Simulation summary

Crystal; Space group; System; Functional; Remark; Result; measured
rock-salt BaS; Fm-3m, cubic; -1.6% biaxial strain in the (110) plane; PBEsol on HSE06 bands + spin-orbit coupling; -; "electron mobility (directional average, 300 K) 43.08 cm²/(V s); average in-plane electron mobility at 300 K (strain plane) 42.85 cm²/(V s); mobility of electrons along the normal to the strained plane at T = 300 K 43.52 cm²/(V s)"; -
zinc-blende GaAs; F-43m; +1.2% uniaxial strain along [110]; PBEsol on HSE06 bands + spin-orbit coupling; -; "electron mobility (directional average, 300 K) 9614 cm²/(V s); electron mobility along the stress direction at 300 K 9515 cm²/(V s); average electron mobility perpendicular to the stress at 300 K 9664 cm²/(V s); directionally averaged hole mobility at 300 K 527.5 cm²/(V s); μ_p (∥ stress, 300 K) 303.1 cm²/(V s); average hole mobility perpendicular to the stress at 300 K 639.7 cm²/(V s)"; unstrained GaAs (zincblende, F-43m): electron mobility 8600 cm²/(V s) (300 K), hole mobility 400 cm²/(V s) (300 K, pure)
wurtzite ZnS; P63mc; -; PBEsol on HSE06 bands + spin-orbit coupling; -; "electron mobility (directional average, 300 K) 460.2 cm²/(V s); ab-plane electron mobility μ_e at T = 300 K 453.3 cm²/(V s); c-axis component of the electron mobility tensor at 300 K 473.9 cm²/(V s); directionally averaged hole mobility at 300 K 41.01 cm²/(V s); μ_h,ab (300 K) 46.14 cm²/(V s); hole mobility parallel to c at T = 300 K 30.74 cm²/(V s)"; "ZnS (cubic, F-43m): hole mobility 0.001 m²/(V s) (298 K); ZnS (phase not stated): electron mobility 180 cm²/(V s) (300 K, high purity), hole mobility 10 cm²/(V s) (single crystal, 300 K); ZnS (wurtzite, P63mc): electron mobility 165 cm²/(V s) (along c, drift mobility); ZnS (α, wurtzite, P63mc): electron mobility 165 cm²/(V s) (in the basal plane); ZnS (β, zincblende, F-43m): hole mobility 10 cm²/(V s)"
BN; F-43m; +0.5% biaxial strain in the (111) plane; PBEsol on HSE06 bands + spin-orbit coupling; -; "electron mobility (directional average, 300 K) 1065 cm²/(V s); average in-plane electron mobility at 300 K (strain plane) 1052 cm²/(V s); mobility of electrons along the normal to the strained plane at T = 300 K 1090 cm²/(V s); directionally averaged hole mobility at 300 K 338.1 cm²/(V s); mean in-plane hole mobility at 300 K (plane of strain) 266.7 cm²/(V s); μ_p normal to the strained plane at 300 K 480.9 cm²/(V s)"; "BN (cubic, F-43m): hole mobility 500 cm²/(V s) (300 K, p-type, acceptor concentration 5e18 cm-3); BN (zincblende, F-43m): electron mobility 200 cm²/(V s) (n-type, highest achieved, donor density 6e16 cm-3)"
T2-Al2C2Mg; P-3m1, trigonal; +1.6% biaxial strain in the (11-20) plane; PBEsol on HSE06 bands + spin-orbit coupling; -; "electron mobility (directional average, 300 K) 198.4 cm²/(V s); average in-plane electron mobility at 300 K (strain plane) 203.9 cm²/(V s); mobility of electrons along the normal to the strained plane at T = 300 K 187.4 cm²/(V s); directionally averaged hole mobility at 300 K 50.54 cm²/(V s); mean in-plane hole mobility at 300 K (plane of strain) 64.94 cm²/(V s); μ_p normal to the strained plane at 300 K 21.73 cm²/(V s)"; -
cubic AlSb; -; +1% biaxial strain in the (001) plane; PBEsol on HSE06 bands + spin-orbit coupling; -; "electron mobility (directional average, 300 K) 539.2 cm²/(V s); average in-plane electron mobility at 300 K (strain plane) 722.0 cm²/(V s); mobility of electrons along the normal to the strained plane at T = 300 K 173.6 cm²/(V s); directionally averaged hole mobility at 300 K 693.8 cm²/(V s); mean in-plane hole mobility at 300 K (plane of strain) 601.3 cm²/(V s); μ_p normal to the strained plane at 300 K 878.8 cm²/(V s)"; "unstrained AlSb (cubic, F-43m): electron mobility 200 cm²/(V s) (300 K); unstrained AlSb (zincblende, F-43m): hole mobility 400 cm²/(V s) (300 K)"
2H-CSi; -; -0.8% biaxial strain in the (11-20) plane; PBEsol on HSE06 bands + spin-orbit coupling; -; "electron mobility (directional average, 300 K) 1583 cm²/(V s); average in-plane electron mobility at 300 K (strain plane) 1707 cm²/(V s); mobility of electrons along the normal to the strained plane at T = 300 K 1334 cm²/(V s); directionally averaged hole mobility at 300 K 232.2 cm²/(V s); mean in-plane hole mobility at 300 K (plane of strain) 282.7 cm²/(V s); μ_p normal to the strained plane at 300 K 131.1 cm²/(V s)"; "unstrained CSi (4-layer polytype, P63mc): electron mobility 900 cm²/(V s) (300 K, handbook's upper value for pure samples); unstrained CSi (phase not stated): hole mobility 120 cm²/(V s)"
BGaP2; P3m1, trigonal; +2% biaxial strain in the (0001) plane; PBEsol on HSE06 bands + spin-orbit coupling; -; "electron mobility (directional average, 300 K) 213.2 cm²/(V s); average in-plane electron mobility at 300 K (strain plane) 232.2 cm²/(V s); mobility of electrons along the normal to the strained plane at T = 300 K 175.2 cm²/(V s); directionally averaged hole mobility at 300 K 510.3 cm²/(V s); mean in-plane hole mobility at 300 K (plane of strain) 584.6 cm²/(V s); μ_p normal to the strained plane at 300 K 361.7 cm²/(V s)"; -
rutile O2Sn; -; -1% biaxial strain in the (001) plane; PBEsol on HSE06 bands + spin-orbit coupling; -; "electron mobility (directional average, 300 K) 326.0 cm²/(V s); average in-plane electron mobility at 300 K (strain plane) 277.6 cm²/(V s); mobility of electrons along the normal to the strained plane at T = 300 K 422.9 cm²/(V s)"; unstrained O2Sn (P42/mnm): electron mobility 260 cm²/(V s) (approximate)
wurtzite ZnO; P63mc; -; PBEsol on HSE06 bands + spin-orbit coupling; -; "electron mobility (directional average, 300 K) 302.8 cm²/(V s); ab-plane electron mobility μ_e at T = 300 K 324.6 cm²/(V s); c-axis component of the electron mobility tensor at 300 K 259.0 cm²/(V s)"; electron mobility 200 cm²/(V s) (wurtzite, bulk), electron mobility 150 cm²/(V s) (hexagonal, single crystal, 9.3e+16 carriers per cm³, in the basal plane, Hall mobility, hydrothermal, n-type), electron mobility 170 cm²/(V s) (wurtzite, single crystal, along c, 300 K, Hall mobility)
wurtzite InN; -; -; PBEsol on HSE06 bands + spin-orbit coupling; doubtful: the result may have an error that comes from the set-up or the analysis; "electron mobility (directional average, 300 K) 5231 cm²/(V s); ab-plane electron mobility μ_e at T = 300 K 5430 cm²/(V s); c-axis component of the electron mobility tensor at 300 K 4832 cm²/(V s); electron mobility along the stress direction at 300 K 4832 cm²/(V s); average electron mobility perpendicular to the stress at 300 K 5430 cm²/(V s)"; electron mobility 3200 cm²/(V s) (wurtzite), electron mobility 3100 cm²/(V s) (300 K, Hall mobility, relatively pure samples), electron mobility 3300 cm²/(V s)
cooperite (PtS); -; -1% biaxial strain in the (001) plane; PBEsol on HSE06 bands + spin-orbit coupling; -; "electron mobility (directional average, 300 K) 380.2 cm²/(V s); average in-plane electron mobility at 300 K (strain plane) 251.9 cm²/(V s); mobility of electrons along the normal to the strained plane at T = 300 K 637.0 cm²/(V s)"; -